First-principles data

RuFe2Al3 (P4/mmm) / PBEsol / net moment: 0.25 μB/atom
AgAl (Pm-3m) / LDA / volume: 15.7 Å³/atom; vs measured: AgAl (R-3m): volume 17.18 Å³/atom (diffraction)
C1 Mo1 Si2 W1 Y2 (Cm) / SOGGA11 / density of states within about 0.2 eV of the Fermi level: 0.281 states/eV per atom
scheelite-type LuVO<sub>4</sub>, (001)-plane biaxial strain: +0.8% / HSE06 / strain normal to the (001) plane: -0.714 %
As1 Ga3 In2 P4 (Cm), under 4 GPa pressure / r²SCAN / calculated band gap: 1.56 eV
O7 Ta1 Y3 (Cmcm), (010)-plane biaxial strain: -3% / r²SCAN / longest distance from Ta to its first shell of neighbours: 1.966 Å / strain normal to the (010) plane: 2.142 %
full-Heusler TiFe2Ge (Fm-3m) / HSEsol / volume: 11.4 Å³/atom
C6 Ti2 V3 W1 (P-3m1) / PBEsol / bulk modulus: 315 GPa